Simulation summary

As measured, KBO2 (R-3c) has a volume of 14.37 Å³/atom (diffraction). r²SCAN gives KBO2 (potassium metaborate) (R-3c, rhombohedral) an average volume per atom of 14 Å³ per atom.
ensemble Monte Carlo (on r2SCAN's valleys corrected by HSE06, with an input set by hand) predicts that CdZn3S4 (P-43m, cubic) (bands: hse06, direction: fastest, kelvin: 300, field: 100, length: 50, height: 0.54) (remark: with an input chosen by hand) has a maximum of the electron velocity–field curve of 1.54 10⁷ cm/s, a field strength at which the electron drift velocity rises to 90% of its maximum of 44 kV/cm, a field strength at which the electron drift velocity vd peaks of 58 kV/cm, a relative decrease in electron velocity between the peak-velocity field and twice that field of 36 %, an electron drift velocity under an applied field of 100 kV/cm of 1.09 10⁷ cm/s and an average carrier energy for electrons under a 100 kV/cm applied field of 0.481 eV.
r²SCAN gives Li2PbGeO4 (I-42m) an average volume per atom of 12 Å³ per atom.
r2SCAN+rVV10 gives the (10-14) surface of Sn5Te4S (R3m) a surface energy of 0.4 J/m2.